Calculated properties

Formula	Symmetry	Case	lab value	Method	Remark	Result
Sc₂SnO	R3̄m	-	-	r2SCAN	-	cell volume per atom 16.8 Å³/atom
ordered InSb₀.₅P₀.₅	P4̄m2	-	-	r2SCAN	-	calculated density 5.252 g/cm³; mean distance to the closest neighbouring atom 2.656 Å; average distance between P and its 4 nearest neighbours 2.612 Å; average distance between Sb and its 4 nearest neighbours 2.789 Å
CdAl₄As₄S	R3m	under biaxial strain of +0.5% in the (101̄0) plane	-	PBEsol	-	strain energy per atom 0.476 meV per atom; half-trace of the in-plane stress tensor (compression negative) 0.657 GPa
Fe₂Ni₃Ag	P4/mmm	-	-	r2SCAN	doubtful: it relaxed to a cell whose proportions differ from the given one's by over 8%	density of electronic states g(E) within roughly 0.2 eV on either side of the Fermi level 0.665 states/eV per atom; degree of spin polarisation around EF -58.33 %; largest local magnetic moment (spin contribution) 3.137 μ_B
Hf₂TiS₄Se₂	Cm	-	-	LDA	-	cell volume per atom 20.6 Å³/atom
Ba₂SiO₄ (dibarium silicate)	Fddd	-	Ba2SiO4 (Pnma): highest zone-centre phonon 910 cm⁻¹ (powder, Raman)	PBEsol	without LO-TO splitting	top zone-centre optical mode 855 cm⁻¹
Rb2MnCl4Br2	I4/mmm	-	-	PBEsol+U	-	net magnetization 0.33 μB/atom
YHfTiIr₂	F222	-	-	optB88-vdW	-	density of electronic states g(E) within roughly 0.4 eV on either side of the Fermi level 0.851 states/eV per atom; YTi₂Ir₂–YHf₂Ir₂ mixing energy (I4/mmm endmembers as reference) 16.15 meV per atom
TaPt	P4/nmm	+3% biaxial strain in the (100) plane, other dimensions held	-	HSE06	-	density of electronic states g(E) within roughly 0.2 eV on either side of the Fermi level 0.332 states/eV per atom; Fermi velocity averaged over the Fermi surface 7.343 10⁵ m/s; strain energy per atom 46.15 meV per atom; half-trace of the in-plane stress tensor (compression negative) 13.79 GPa
CsYHgF₆	P312	-	-	PET-MAD-S 1.6 (machine-learned potential)	-	cell volume per atom 22.5 Å³/atom
Ba2GaTaO6	Fm-3m	-	-	LDA	-	electron band mass 1.05 m_0
KLaSi₂O₆	Fm3̄m	-	-	BEEF-vdW	-	theoretical band gap 2.57 eV
ordered BiInS₀.₅Te₂.₅	R3m	-	-	r2SCAN+rVV10	without LO-TO splitting	top zone-centre optical mode 213 cm⁻¹
V₂N (divanadium nitride)	Pnnm	-	-	revTPSS	-	theoretical band gap 0.00 eV
GeO2	I4/m	-	GeO2 (P42/mnm): volume 9.23 Å³/atom (diffraction)	r2SCAN	-	cell volume per atom 11.4 Å³/atom
In₃Sn	I4/mmm	-	-	BEEF-vdW	-	theoretical band gap 0.00 eV
TiPt4Al	Cmmm	+1% biaxial strain in the (001) plane	-	r2SCAN	-	maximum first-shell Pt–neighbour separation r_max 3.049 Å; out-of-plane strain ε⊥ for the (001) orientation -1.417 %
Hf₃Zr₂TiAu₃Cu₃	Cmm2	-	-	SevenNet-0 (machine-learned potential)	-	modulus of rigidity (Hill average) 20.01 GPa; isotropic Young's modulus in the Voigt–Reuss–Hill (VRH) scheme 57.03 GPa; highest zone-center phonon frequency of the computed cell 193.9 cm⁻¹; HfTiAuCu–HfZrAuCu mixing energy (P4mm endmembers as reference) 6.758 meV per atom; VRH Poisson's ratio 0.425; polycrystalline longitudinal elastic wave velocity vl 3.581 km/s
C₂H₃AgClN	P2₁/m	-	-	GW (G₀W₀@r2SCAN)	-	theoretical minimum direct energy gap 5.710 eV
Ge₂CN₄	Aea2	-	-	optB88-vdW	-	E_form 0.09 eV/atom
Ti₄Zn	I4/mmm	under biaxial strain of -2.4% in the (100) plane	-	MACE-MPA-0 (machine-learned potential)	without LO-TO splitting	top zone-centre optical mode 257 cm⁻¹
half-Heusler TiIrSb	F-43m	at 2 GPa	-	HSE06	-	lattice parameter a 6.088 Å; calculated density 10.65 g/cm³; mean distance to the closest neighbouring atom 2.636 Å; average nearest-neighbor distance at the 4-coordinate Sb site 2.636 Å
TiNb₂Ta₂N₅	P3m1	-	-	r2SCAN	-	electrical resistivity at 300 K 47.0 micro-ohm cm
Cd₂OS	P3m1	-	-	r2SCANh	-	theoretical band gap 0.50 eV